{"compound": "hexagonal-diamond Ge", "system": "at 1.5 GPa", "method": "PBEsol", "average volume per atom [Å3/atom]": 22, "observed": "Ge (Fd-3m) at ambient pressure: volume = 22.64 Å³/atom (298 K, diffraction)"}
{"compound": "rock-salt ScBi", "space_group": "Fm-3m", "method": "PET-OMAD-S (machine-learned potential)", "longitudinal wave velocity of the polycrystalline aggregate [km/s]": 3.618, "transverse elastic wave velocity in the polycrystal [km/s]": 2.085, "Debye temperature (elastic) [K]": 232.2}
{"compound": "Au4 Cd1 Ge1 La2", "space_group": "R-3m", "system": "+0.8% biaxial strain in the (10-10) plane", "method": "PBEsol", "relative change in the (10-10) interplanar spacing [%]": -1.078}
{"compound": "O2 Si1", "space_group": "P6222", "method": "GLLB-SC", "remark": "doubtful", "hole effective mass (harmonic mean over directions) [m_0]": 5.817}
{"compound": "Li1 Nb1 O3", "space_group": "P4mm", "method": "r2SCAN", "calculated Eg [eV]": 2.3, "observed": "Li1 Nb1 O3 (R3c): optical gap = 3.72 eV (single crystal, undoped)"}
{"compound": "Co3 Ge1 Ni1 Si3", "space_group": "Pm", "method": "PW91", "ΔHf [eV per atom]": -0.4}
{"compound": "antifluorite Li2Te", "space_group": "Fm-3m", "system": "+1.5% uniaxial strain along [001]", "method": "PBE0@PBE", "calculated Eg [eV]": 3.8}
{"compound": "Br1 Cl1 O2 V2", "system": "two-dimensional crystal", "method": "PBEsol", "remark": "doubtful", "work function [eV]": 5.0}